| crystal | symmetry | system | experimental value | theory | remark | result |
|---|---|---|---|---|---|---|
| HfPtS3Te | P3m1 | - | - | LAK | doubtful: it includes the strain energy of another functional's geometry | enthalpy of formation -1.09 eV per atom |
| ordered HgS0.25Te0.75 | P-43m, No. 215 | under biaxial strain of +1.5% in the (001) plane, other dimensions fixed | - | PBEsol | - | energy difference ΔE with respect to the unstrained lattice 4.023 meV per atom; half-trace of the in-plane stress tensor (compression negative) 1.322 GPa |
| Al6CuNiRh2 | Amm2, No. 38 | - | - | r2SCAN | doubtful | D(E) averaged from about 0.2 eV below to about 0.2 eV above E_F 0.300 states/eV per atom |
| IrZnF6 | P-31c, No. 163 | - | - | PBEsol | - | enthalpy of formation -1.75 eV per atom |
| Al2Ga4InAs7 | R3m, No. 160 | - | - | r2SCAN | - | hole eff. mass (directional harmonic avg.) 0.199 m0 |
| RuNb2 | P-3m1, No. 164 | - | - | PET-OMat-S (machine-learned potential) | without LO-TO splitting | maximum zone-center phonon frequency (no LO-TO splitting) 234 cm-1 |
| BiY3O6 | R-3, No. 148 | - | - | M06-SX | - | calculated minimum vertical band gap 4.098 eV |
| cubic CaF2 | - | -1% axial strain in the [111] direction | unstrained CaF2 (Fm-3m): volume = 13.59 Å³/atom (diffraction) | PBEsol | - | volume per atom 13.2 Å3/atom |